First-principles data

formula	symmetry	system	functional	remark	result	measured
HgSiCSe	R3m	sheet, 1 layer	PBE+D3(BJ)	-	E_form 0.8 eV per atom	-
MoZrHf₂C₄	C2/m	(010) face, 4.9 Å thick layer	PBEsol	doubtful: it includes the strain energy of another functional's geometry	surface energy σ 3.5 J/m²	-
GeBiSbTe₄	R3m	freestanding sheet, 1L nanosheet	rev-vdW-DF2	-	⟨dNN⟩ 2.999 angstrom; thickness between the outermost atoms 11.24 angstrom; lattice constant a 4.270 angstrom	-
bcc In	-	(001) face, 11.4 Å thick layer	PBE	-	surface energy σ 0.4 J/m²	In (I4/mmm): mean surface energy 0.63 J/m² (generally measured just below the melting point)
w-BN	P6₃mc	neutral nitrogen-site vacancy (V_N), N-rich environment, 48 atoms per supercell	PBEsol	doubtful: it includes the strain energy of another functional's geometry	E_form 8.1 eV	-
ScAl2InN4	R-3m	-	mBJ	-	theoretical energy band gap 2.5 eV	-
NbMoB4	P6/mmm	Hf substituting for Nb, 1 in 4	r²SCAN	doubtful: it includes the strain energy of another functional's geometry	substitutional energy -1.2 eV	-
CrGeTe₂	-	film, in (101̄0) orientation,, slab thickness of about 11 Å, surface indexed in the ordered cell	PBE	-	net magnetic moment μ 1.0 μB/atom	-
ReMoS₂Se₂	Cm	freestanding sheet, 2-layer slab	PBE+D3(BJ)	-	cleavage energy 0.6 J/m²	-
Sn₃GeS₅Se₃	P1	-	PBEsol	-	average bond length from Ge to its 6 closest atoms 2.505 angstrom	-
ordered SnS₀.₅Se₀.₅	Pmc2₁	freestanding sheet, 4-layer slab	LDA	doubtful	electron affinity χ 4.1 eV	-
Al₆TaTi	P4/mmm	neutral aluminum-site vacancy (V_Al) (next to 8 Al and 4 Ta), 32 atoms/cell	r²SCAN	-	average outward displacement of the defect's nearest neighbors -0.029 angstrom; greatest distance moved by any host atom 0.060 angstrom	-
Hf5Zr2N7	Immm	Ta substituting for Hf (site 3 of 3), 20% Ta	r²SCAN	-	DOS within ~0.4 eV of EF 0.315 states/eV per atom	-
NbSi₂C₃	P3m1	-	TPSS	-	DOS within ~0.4 eV of EF 0.353 states/eV per atom	-
dhcp Al	P63/mmc	(10-10) surface, 4.9 Å film	PBE+D3(BJ)	-	E_vac − EF 4.1 eV	Al (fcc, Fm-3m): work function 4.3 eV
berndtite (SnS₂)	P3̄m1	freestanding sheet, 2-layer slab	PBE+D3(BJ)	-	ionization potential 6.7 eV	SnS2 (P-3m1): ionisation energy 6.44 eV (single crystal, 300 K, slight surface contamination, possible band bending, XPS)
ZnGeS₃	R3c	-	PET-MAD-S 1.6+D3(BJ) (machine-learned potential)	-	E_form -0.5 eV per atom	-
GaSbTe₃	-	freestanding sheet	PBEsol	-	theoretical energy band gap 0.0 eV	-
TaGe₂	P3₂12	neutral tantalum-site vacancy (V_Ta), 27 atoms/cell	PBE	-	DOS within ~0.4 eV of EF 0.347 states/eV per atom	-
fcc La	Fm-3m	-	PET-OMat-S (machine-learned potential)	-	cell volume per atom 37 Å3/atom	volume 37.30 Å³/atom (diffraction)
Mo₂WTa₃	Amm2	-	PBE	-	DOS within ~0.4 eV of EF 0.693 states/eV per atom	-
Al₈Nb₂Ti	C2/m	-	r2SCAN+rVV10	doubtful: it includes the strain energy of another functional's geometry	enthalpy of mixing ΔH_mix from the C2/m end members Nb₃Al₈ and Ti₃Al₈ 5.733 meV atom⁻¹	-
NbHfGe₄	F222	-	PBE	-	cell volume per atom 17 Å3/atom	-
ordered Si₁.₅Ge₀.₅C	I4̄m2	(100) face, 9.8 Å thick layer	PBE	-	theoretical energy band gap 0.0 eV	-
ordered Sc₀.₇₅Al₀.₂₅N	I4/mmm	(100) face, 8.8 Å thick layer	PBEsol	-	surface energy σ 1.2 J/m²	-
ScNaO₂	R3̄m	+4.5% biaxial strain in the (0001) plane	PBEsol	-	theoretical largest energy gap near the Fermi level 3.953 eV; theoretical highest occupied to lowest unoccupied eigenvalue gap 3.953 eV	-
Al₃Ga₃As₂P₄	Cm	-	AM05	-	mh* (harmonic average over directions) 0.233 m₀	-
InGaAlN3	Cm	(010) surface, 9.7 Å film	PBEsol	-	electron affinity χ 4.3 eV	-
beta-GeTe	-	-	PET-MAD-S 1.6 (machine-learned potential)	-	GH 37.46 GPa; Hill-averaged Young's modulus 89.64 GPa; second-order elastic constant C11 147.1 GPa; second-order elastic constant C12 0.29 GPa; second-order elastic constant C44 23.03 GPa	GeTe (R3m): shear modulus 23.4 GPa (ultrasonic pulse-echo time of flight); GeTe (rhombohedral, R3m): Young's modulus 58.5 GPa (ceramic, 300 K, derived from ultrasonic sound velocities)
B₂NP	R3m	-	PBEsol	-	E_form -0.4 eV per atom	-
ordered Hf₀.₅Zr₀.₅O₂	I4₁/a	titanium at the hafnium position (Ti_Hf), 1 in every 4 substituted	PBEsol	-	lattice constant a 5.036 angstrom; unit cell dimension c 10.37 angstrom; doped-site bond distance d_avg, averaged over the 4 nearest neighbours 1.881 angstrom; relative change in volume per atom 0.016 %	-
CoNi3GeSi3	Pm	neutral Ge-on-Ni antisite (next to 2 Co, 2 Ge, 2 Ni and 4 Si), 32-atom cell, from the pure elements	r2SCAN+rVV10	doubtful: it includes the strain energy of another functional's geometry	E_form 3.0 eV	-